DFT results

r²SCAN predicts that Y4CoN5 in Immm has a maximum local magnetic moment of 1.21 μB, a J_s of 0.00 T, an abs(P(E_F)) of 0.00 % and an E(lowest non-FM order) − E(FM) of -112 meV per magnetic atom. HSE06 predicts that Sn3Ge5Si2O20 in P2 has a calculated smallest direct band-gap energy E_g,dir of 3.91 eV. r2SCAN+U predicts that TlVTeO6 in Cc has a bulk modulus B of 109 GPa. r²SCAN predicts that BeB2O4 in Pc (temperature: 1200, phases: crystal) has a volume of the crystal at 1200 K from ab initio molecular dynamics of 7.27 Å³ per atom. r2SCAN+rVV10 gives TlNbSe3 in Pnma a net spin moment of 0.00 μB/atom. Boltzmann equation in the hybrid HSE06, with Tl's mass set to 39 gives TlBaLaSi3O9 in P-1 (temperature: 300, mass of: Tl, mass: 39.0) a wave-like tunneling fraction of κ_L at 300 K from the HSE06 Boltzmann transport equation with one element's atomic mass altered of 37.16 %, a relative contribution of four-phonon processes to the scattering of heat-carrying modes at 300 K, from the HSE06 Boltzmann transport equation with the atomic mass of one element modified of 22.8 %, a phonon mean free path at 50% cumulative lattice thermal conductivity at 300 K (BTE, HSE06, one element's mass changed) of 2.9 nm, an a-axis lattice thermal conductivity at 300 K (BTE, HSE06, atomic mass of one element modified) of 0.90 W/(m K), a κ_L along b at 300 K (BTE, HSE06, one element's mass modified) of 0.83 W/(m K) and a κ_lat,c (300 K, BTE, HSE06, mass substitution on one element) of 0.94 W/(m K). r2SCAN+rVV10 predicts that ordered GeTe0.5Se0.5 in R3m has a bulk modulus B of 39 GPa. Experiment gives GeTe0.5Se0.5 (alloy, R3m) a bulk modulus of 43 GPa (synchrotron powder XRD in a diamond anvil cell). r²SCAN predicts that the (103) surface of Sr4TiTa3O12 in P4/mmm has a surface energy per unit area of 1.30 J/m².